DFT results

MACE-MPA-0+D3(BJ) (machine-learned potential) run on cubic ZnS finished: formation energy = -0.9 eV per atom; vs measured: formation enthalpy -206.1 kJ/mol
rev-vdW-DF2 run on CdBaSbF in P4/nmm, tetragonal, (1 0 0) surface plane, 7.0 Å slab finished: computed smallest direct gap = 0.384 eV
r²SCAN+rVV10 run on CuAl2 in P2/m, monoclinic, (0 0 1) surface plane, 13.1 Å slab finished: density of states within about 0.2 eV of the Fermi level = 0.341 states/eV per atom
SCAN run on Nb2TaC3 in I4/mmm, tetragonal, (0 0 1) surface plane, 13.4 Å slab (remark: doubtful: it includes the strain energy of another functional's geometry) finished: surface energy = 1.6 J/m²
r²SCAN+rVV10 run on Ge6Si in C2/m, monoclinic, (1 0 0) surface plane, H-passivated thin film, t = 16.3 Å finished: electron affinity = 3.8 eV
PBE run on MgO in Fm-3m, cubic, (1 1 0) surface plane, 14.9 Å slab finished: computed band gap = 2.2 eV; vs measured: bulk MgO (rock-salt, Fm-3m): band gap 7.8 eV (approximate)
PW91 run on 4H-C finished: computed smallest direct gap = 5.335 eV; vs measured: C (diamond): smallest direct gap 7.3 eV (E0' transition)
PBEsol run on Sr2HfTiO6 in I4/m, neutral Sr vacancy, 30-atom cell (remark: doubtful: the moment doesn't fit the electron count, so bands are partly filled on this k-mesh) finished: net spin moment of the cell = 0.788 μB, largest spin moment on one atom = 0.062 μB
PBEsol run on Fe3Co in P4/mmm, tetragonal, (1 1 0) surface plane, 7.9 Å slab finished: density of states within about 0.2 eV of the Fermi level = 0.806 states/eV per atom, spin polarisation near the Fermi level = -38.51 %, largest spin moment on one atom = 2.697 μB
LDA run on orthorhombic Ti2La2O7 in Cmc21, orthorhombic, nitrogen replacing oxygen (site 2 of 7), 7.14% N substitution finished: computed widest gap near the Fermi level = 1.423 eV, computed gap between filled and empty levels = 0.052 eV; vs measured: undoped Ti2La2O7 (monoclinic perovskite, P21): band gap 3.8 eV
LDA run on Sn3MgO4 in Pmm2, orthorhombic, freestanding sheet, 1 monolayer (remark: doubtful) finished: electron affinity = 3.0 eV
r2SCAN run on zinc blende SnC, (1 1 0) surface plane, H-passivated thin film, t = 5.4 Å finished: distance between the film's outermost nuclei other than H = 3.554 Å, shortest distance between two atoms other than H = 2.164 Å
PBE run on tetragonal WSi2 in I4/mmm, (110) surface, 6.9 Å film finished: density of states within about 0.2 eV of the Fermi level = 0.717 states/eV per atom
SCAN run on CoNiSi4 in P4/mmm, Ge substituting for Si, 25% Ge finished: density of states within about 0.4 eV of the Fermi level = 0.196 states/eV per atom
rev-vdW-DF2 run on TaNbN2 in Imm2, (100) surface, 5.9 Å film (remark: doubtful: it includes the strain energy of another functional's geometry) finished: surface energy = 3.3 J/m²
PBEsol run on InLiCs2Cl4 in P4mm, tetragonal, tellurium replacing chlorine (next to 1 Li), 1 out of 16 finished: lattice constant a = 4.921 Å, lattice constant c = 11.42 Å, mean distance from the doped site to its nearest neighbour = 2.788 Å, change in volume per atom = 1.348 %
rev-vdW-DF2 run on SnHfS4 in C2/m, monoclinic, freestanding sheet, thickness of 2 layers finished: mean distance to the nearest neighbour = 2.555 Å, height between the outermost atoms = 8.843 Å, mean spacing of the layers = 5.899 Å
PBE run on In4P3N in P-43m, cubic, neutral nitrogen-site vacancy, calculated in a cell of 32 atoms finished: density of states within about 0.4 eV of the Fermi level = 0.124 states/eV per atom
WC run on CdAu3 in Pm-3m, cubic, (1 1 1) surface plane, 7.3 Å slab (remark: doubtful: it includes the strain energy of another functional's geometry) finished: surface energy = 0.9 J/m²
HSE06 run on Ge2CO2 in I-4m2, tetragonal, freestanding sheet, thickness of 4 layers finished: electron affinity = 5.6 eV
PBE run on CuTiSn in P63mc, (10-10) surface, 7.7 Å film finished: work function = 4.5 eV
PBEsol run on ZnCdMgO3 in Imm2, orthorhombic finished: shear modulus (Hill average) = 29.99 GPa, Young's modulus (Hill average) = 83.18 GPa, Poisson's ratio (Hill average) = 0.387, longitudinal speed of sound in a polycrystal = 5.554 km/s, transverse speed of sound in a polycrystal = 2.387 km/s
PBEsol run on AuTeI in P21/c, monoclinic, (0 0 1) surface plane, 10.7 Å slab finished: electron affinity = 4.9 eV
LDA run on Li2SeS in P63mc, hexagonal (remark: doubtful: the gap is so narrow that the bands may be inverted) finished: electron effective mass = 0.33 electron masses
B3LYP run on InSc4Y3N8 in Pmmm, orthorhombic (remark: doubtful) finished: computed widest gap near the Fermi level = 1.721 eV
LDA run on Al3Ga2Sb5 in Cm, monoclinic (remark: doubtful: it includes the strain energy of another functional's geometry) finished: formation energy = -0.2 eV per atom
PBE+D3(BJ) run on 3R-MoS2, freestanding sheet, thickness of 2 layers (remark: doubtful) finished: electron affinity = 4.2 eV; vs measured: MoS2 (P63/mmc): electron affinity 4 eV
r2SCAN run on Pb2SO5 in C2/m finished: lattice constant a = 13.78 Å, lattice constant b = 5.700 Å, lattice constant c = 7.071 Å, β of the conventional cell = 115.4 °; vs measured: a = 13.769, b = 5.698, c = 7.079 Å (X-ray diffraction, on the paper's own axes)
PBE run on InSc3N4 in C2/m, monoclinic, (0 1 0) surface plane, 4.9 Å slab finished: work function = 3.9 eV
PBEsol run on Cd4Se3S in P-43m, cubic, neutral cadmium-site vacancy, calculated in a cell of 32 atoms (remark: doubtful: the moment doesn't fit the electron count, so bands are partly filled on this k-mesh) finished: net spin moment of the cell = 0.806 μB, largest spin moment on one atom = 0.073 μB
PBEsol run on CaSiGe in R3m, rhombohedral finished: volume = 23 Å³ per atom
LDA run on ZnHgSeTe in P3m1, trigonal, (11-20) surface plane, 8.5 Å slab finished: ionization energy = 5.4 eV